Computed values

We ran DFT-PBEsol on W2NbTiN4 (Amm2) and found that its atomic volume is 10.0 A^3/atom. When AuSr2O2Br (R-3m) is calculated with DFT-PBEsol, the atomic volume is 22.6 A^3/atom. When AgYSeS (P3m1) is calculated with rMS-RPBEl, the atomic volume is 25.2 A^3/atom. We ran r2SCAN+D4 on LiZn2GaS4 (I-42m) and found that its atomic volume is 19.4 A^3/atom. When iron chromium sulfide (FeCr2S4) (C2/m) (at 12 GPa) is calculated with r2SCAN-L, the atomic volume is 12.6 A^3/atom. In experiments on FeCr2S4 (Fd-3m) at ambient pressure, the volume is 17.85 Å³/atom (diffraction). When GaSc2Y2N5 (Immm) is calculated with DFT-HSE06, the atomic volume is 12.4 A^3/atom. We ran DFT-HSE06 on KNaCu2Se2 (P-3m1) (-1% biaxial strain in the (0001) plane) and found that its atomic volume is 22.1 A^3/atom. When CoNiTa4 (I422) is calculated with DFT-r2SCAN, the atomic volume is 15.4 A^3/atom. We ran DFT-r2SCAN on MoNbTi6Ge4 (C2/m) and found that its atomic volume is 15.8 A^3/atom. When AlZr6N (R-3) is calculated with DFT-PBEsol, the atomic volume is 19.3 A^3/atom. When CuIr (P4mm) is calculated with DFT-r2SCAN, the atomic volume is 13.0 A^3/atom. When Mg5TiSn2 (C222) is calculated with DFT-PBEsol, the atomic volume is 20.9 A^3/atom.